| crystal | space group | case | observed | functional | remark | result |
|---|---|---|---|---|---|---|
| GaAlPSb | Pmc21 | on the lattice of GaAlAsSb | - | r2SCAN meta-GGA | - | K0 52 GPa |
| pyrochlore Lu₂O₇V₂ | - | P = 4 GPa | Lu2O7V2 (Fd-3m): net moment = 0.176 μB/atom (at 5 K, by magnetisation measurements, on a polycrystal) | revTPSS | - | net spin moment 0.18 μB per atom |
| triclinic C₁₄H₁₄Cl₂N₂OZn | P1̄, triclinic | P = 2 GPa | - | rVV10 | doubtful: the cell isn't fully relaxed | theoretical band gap Eg 1.74 eV |
| Cu5Si | C2/m | - | - | RPA@r²SCAN | - | E_form -0.03 eV atom⁻¹ |
| monoclinic BCdH₅ | C2/c, monoclinic | - | - | DFT (PBEsol) | - | harmonic average of the effective mass of holes over crystal directions 0.835 m_0 |
| tetragonal CuNi₆Pt | P4/mmm, tetragonal | - | - | HSE06 hybrid DFT | - | E_form -0.12 eV atom⁻¹ |
| monoclinic F₆NNbO₂ | C2/m, monoclinic | fixed VNO₂F₆ cell | - | DD-RSH-CAM | - | theoretical band gap Eg 9.98 eV |
| Cr2TiNbN4 | P2/m | spins parallel | - | BEEF-vdW | - | density of states within about 0.4 eV of the Fermi energy 0.421 states/eV per atom; spin polarisation in the vicinity of the Fermi level -17.56 %; maximum local spin moment 2.192 μ_B |
| tetragonal In₄La₂RhSi₂ | I4/mmm, tetragonal | - | - | MACE-MPA-0 (machine-learned potential) | - | single-crystal elastic constant C44 35.58 GPa; Voigt-Reuss-Hill Poisson ratio ν_VRH 0.266; polycrystalline longitudinal elastic wave velocity vl 4.114 km s⁻¹; aggregate shear-wave velocity VS 2.321 km s⁻¹; ΘD (elastic) 266.1 K |
| VRu7 | Fm-3m | on the lattice of VNi7 | - | MACE-MPA-0 (machine-learned potential) | - | arithmetic mean of the Voigt and Reuss shear moduli 262.5 GPa; polycrystalline Young's modulus (Hill) 709.1 GPa; single-crystal elastic constant C11 1044 GPa; single-crystal elastic constant C12 663.4 GPa; single-crystal elastic constant C44 325.7 GPa; Voigt-Reuss-Hill Poisson ratio ν_VRH 0.350 |
| orthorhombic As₅B₂In₃ | Imm2, orthorhombic | - | - | HSE06 hybrid DFT | - | theoretical band gap Eg 0.60 eV |
| rhombohedral CrFe₃S₆ | R3̄, rhombohedral | - | - | DFT (PBEsol) | - | density of states within about 0.2 eV of the Fermi energy 0.839 states/eV per atom; spin polarisation in the vicinity of the Fermi level 20.16 %; maximum local spin moment 1.519 μ_B |
| orthorhombic Co₃NbTi₂ | Amm2, orthorhombic | P = 10 GPa | - | DFT (PBEsol) | - | distance from Ti to its farthest first-shell neighbor 2.832 angstrom; relative change in volume ΔV/V0 -5.248 % |
| tetragonal Ag₂MnSe₄Si | I4̄, tetragonal | - | - | PET-OMat-S (machine-learned potential) | - | K0 50 GPa |
| orthorhombic ordered In₀.₅Ga₀.₂₅Al₀.₂₅Sb | Amm2, orthorhombic | biaxially strained by -0.5% in the (001) plane | - | MACE-MPA-0 (machine-learned potential) | - | V/N 32.7 Å3/atom |
| tetragonal CuV | P4/mmm, tetragonal | - | - | DFT (PBEsol) | - | V/N 12.0 Å3/atom |
| orthorhombic In₂N₆Sc₃Y | Amm2, orthorhombic | biaxially strained by -2.4% in the (001) plane | - | r2SCAN meta-GGA | - | ΔE vs. the undeformed cell 17.82 meV/atom; mean in-plane normal stress in the tension-positive convention -9.588 GPa |
| PtS2O8 | C2/m | - | - | DD-PBE0 | - | theoretical minimum direct band gap 4.637 eV; median photon energy of the optical transitions 11.59 eV |
| orthorhombic GeSiTaZr | Pmmm, orthorhombic | - | - | WC | - | theoretical band gap Eg 0.00 eV |
| Pt2In | P63/mmc | +1% biaxial strain in the (0001) plane | - | DFT (PBEsol) | - | V/N 16.9 Å3/atom |
| Heusler Au₂CeIn | - | - | - | SevenNet-0 (machine-learned potential) | - | E_form -0.65 eV atom⁻¹ |
| hexagonal Ga₂Lu₃Mg₃Ni | P6̄2m, hexagonal | - | - | PET-OMat-S (machine-learned potential) | without LO-TO splitting | maximum zone-center phonon frequency (no LO-TO splitting) 280 cm-1 |
| triclinic C₆H₈S₄ | P1, triclinic | P = 4 GPa | - | rev-vdW-DF2 | - | theoretical band gap Eg 1.79 eV |
| orthorhombic GeOSr₃ | Pnma, orthorhombic | P = 2 GPa | - | HSE06 hybrid DFT | - | theoretical minimum direct band gap 0.774 eV; median photon energy of the optical transitions 2.878 eV |
| hexagonal AsKZn | P6₃/mmc, hexagonal | - | volume = 26.43 Å³/atom (diffraction) | SevenNet-l3i5 (machine-learned potential) | - | V/N 27.5 Å3/atom |
| cubic perovskite LaO₃Ti | - | P = 8 GPa | - | r2SCAN meta-GGA | - | density of states within about 0.2 eV of the Fermi energy 0.390 states/eV per atom |
| monoclinic ordered Mg₀.₅Zn₀.₅S₀.₅Se₀.₅ | P2/m, monoclinic | P = 9 GPa | - | MVS | doubtful: the gap is so narrow that the bands may be crossed or inverted | theoretical minimum direct band gap 0.359 eV |
| orthorhombic C₂N₂Te₃ | Pnma, orthorhombic | biaxially strained by +2.4% in the (100) plane | - | r²SCAN+D3(BJ) | - | ΔE vs. the undeformed cell 1.862 meV/atom; mean in-plane normal stress in the tension-positive convention 0.469 GPa |
| K2LiMoO3F3 | R3 | - | - | DFT (PBEsol) | - | V/N 15.0 Å3/atom |
| Cu6Fe2SnS8 | P-4m2 | +3% biaxial strain in the (001) plane | - | TM | not the ground state | density of states within about 0.4 eV of the Fermi energy 0.440 states/eV per atom; spin polarisation in the vicinity of the Fermi level 41.89 %; maximum local spin moment 2.884 μ_B |
| In2PAs | P3m1 | - | - | r2SCAN meta-GGA | - | E_form -0.06 eV atom⁻¹ |
| monoclinic As₂Mo₂P | Cm, monoclinic | - | - | PET-OMat-S (machine-learned potential) | - | E_form -0.30 eV atom⁻¹ |